Benchmark for Gd2InGe2 (P4/mbm)

### Volume
| source | value | notes |
|---|---|---|
| r²SCAN | 23.32 Å³/atom | calculated |
| PBE+U | 23.84 Å³/atom | calculated |
| GGA-PBE | 23.77 Å³/atom | calculated |
| measured | 22.78 Å³/atom | 120 K, diffraction |

### Lattice constant a
| source | value | notes |
|---|---|---|
| PBE+U | 7.5 Å | calculated |
| measured | 7.339 Å | 120 K, diffraction |

### Lattice constant c
| source | value | notes |
|---|---|---|
| PBE+U | 4.238 Å | calculated |
| measured | 4.23 Å | single crystal, 120 K, single-crystal X-ray diffraction |